DFT results

Q: What does HSE06 give for Ag2MgGeO4 (Pc)?
A: The theoretical smallest direct band-gap energy E_g,dir is 2.30 eV.

Experiment gives MgWO4 (P2/c) a band gap of 4.95 eV (77 K, excitation threshold of thermally stimulated luminescence).
Task: estimate the r²SCAN+rVV10 result for wolframite-type MgWO4 (P2/c).
Answer: theoretical energy band gap 3.78 eV

Q: What does r²SCAN give for the (-113) surface of Fe2Co13 (P-1)?
A: The electron work function is 5.05 eV.

Task: estimate the r²SCAN result for full-Heusler LiRhGa2.
Answer: G 42 GPa and Young's modulus 114 GPa

Q: What does the study of a defect in DD-RSH-CAM (with r²SCAN+rVV10's lattice and size correction) give for a missing Se atom in Cd3In2Se6 (R3)?
A: The depth of the deepest anion vacancy level from the nearest band edge (DD-RSH-CAM) is 1.02 eV.

Task: estimate the optB86b-vdW result for BiAl15As16S48 (Cm).
Answer: V/N 21.8 A^3/atom

Task: estimate the r²SCAN+rVV10 result for the (01-12) surface of K2TeS3 (P-3).
Answer: surface energy 0.32 J m-2

Q: What does r²SCAN give for the Be8Sn7SiAs12P4(1-10) surface (P1) (remark: may be polar)?
A: The surface energy is 0.94 J m-2.

Q: What does r²SCAN give for the HfAs2(101) surface (Pnma)?
A: The surface energy is 1.12 J m-2.

Q: What does r²SCAN give for Ba2PbSb2O8 (R-3m)?
A: The bulk modulus K is 77 GPa.

Task: estimate the r²SCAN result for Tb3Ni4As4 (Immm).
Answer: ΔE_f -1.05 eV/atom

Q: What does r²SCAN give for Ba2Pd5Ge4 (Cmce)?
A: The density is 7.84 g/cm³, the formation energy with respect to competing phases is -6 meV atom⁻¹, the cohesive energy is 4.35 eV/atom and the density of states at the Fermi level is 0.37 per eV per atom.

Q: What does a hydrogen-like model (on r²SCAN+rVV10's band mass) give for interstitial N in SnGe7Te8 (R3m) (remark: a hydrogen-like estimate)?
A: The HSE06 defect acceptor level above the VBM is 0.00 eV.

Q: What does r²SCAN give for MgTi2Rh3 (P4/mmm)?
A: The density is 8.01 g/cm³, the cohesive energy is 5.39 eV/atom and the density of states at the Fermi level is 0.593 per eV per atom.

Q: What does r²SCAN give for a neutral missing N atom in Y3Si6N11 (P4bm) (N-rich)?
A: The formation energy E_f is 4.94 eV.

Task: estimate the r²SCAN result for the Ti7GeO16(100) surface (Pc).
Answer: surface energy 1.16 J m-2

Task: estimate the HSE06 result for Cu2CdSiSe2S2 (C2).
Answer: theoretical energy band gap 1.87 eV

Q: What does r²SCAN give for the AgPd2PtS4(100) surface (P4_2/m)?
A: The surface energy is 0.86 J m-2.

Q: What does r²SCAN+rVV10 give for YInTe3 (Ama2)?
A: The theoretical smallest direct band-gap energy E_g,dir is 1.21 eV.

Task: estimate the r²SCAN+rVV10 result for a neutral Ag vacancy in AgZnInSe3 (C2221) (Ag-rich).
Answer: formation energy E_f 0.68 eV

Task: estimate the the study of doping limits (r²SCAN+rVV10, against HSE06's band edges) result for Ag2BeSiSe4 (I-4).
Answer: depth of the n-type pinning level below the bottom of the conduction band 1.25 eV and p-type pinning energy relative to the VBM 0.03 eV

Q: What does r²SCAN give for the CaMn4Al8(100) surface (I4/mmm)?
A: The surface energy is 1.34 J m-2.

Measurements on Ba2CdSe3 (Pnma) find a volume of 30.79 Å³/atom (diffraction).
Q: What does r²SCAN give for Ba2CdSe3 (Pnma)?
A: The V/N is 31.7 A^3/atom.

Task: estimate the r²SCAN result for LiAgTiF6 (P321).
Answer: ΔE_f -3.03 eV/atom

Q: What does r²SCAN+rVV10 give for Bi5Ga2O12 (C2/m) (remark: the magnetic order is undecided)?
A: The highest magnetic moment on any atom is 0.09 μB, the J_s is 0.04 T, the unsigned degree of spin polarisation at E_F is 73 % and the energy gain of the FM state over the most stable alternative spin configuration is 2 meV per magnetic atom.

Task: estimate the HSE06 result for MgHgS2 (P-4m2).
Answer: theoretical energy band gap 2.09 eV

Q: What does RPA, on RPBE's structures give for the Ca2Pt2Ag(112) surface (Immm)?
A: The adsorption energy ΔE_ads of H at the random-phase approximation (RPA) level is -0.58 eV.

Q: What does HSE06+D3 give for AsSO4F3 (P2_12_12_1)?
A: The V/N is 12.6 A^3/atom.

Q: What does band alignment in G0W0 (on r²SCAN's bands) give for the orthorhombic CaZrO3(010) surface (Pnma) (remark: from the mean of two faces 1.3 eV apart; about 1.2 eV less on a face of like energy)?
A: The G0W0 electron injection barrier from rutile TiO2 at the most stable face is 4.25 eV.

Task: estimate the r²SCAN result for the Ti4TaN4(310) surface (I4/m) (remark: on (310), next to Ta).
Answer: activation barrier E_a for H2(ads) dissociation calculated with the r2SCAN functional 0.21 eV and TS energy for H2 bond scission calculated with the r2SCAN meta-GGA -0.22 eV

Task: estimate the evGW0 result for MgBe2S3 (Cc).
Answer: theoretical energy band gap 5.10 eV

Task: estimate the r²SCAN+rVV10 result for In4Te3 (Pnnm).
Answer: density 6.19 g/cm³, formation energy with respect to competing phases -2 meV atom⁻¹ and cohesive energy 2.94 eV/atom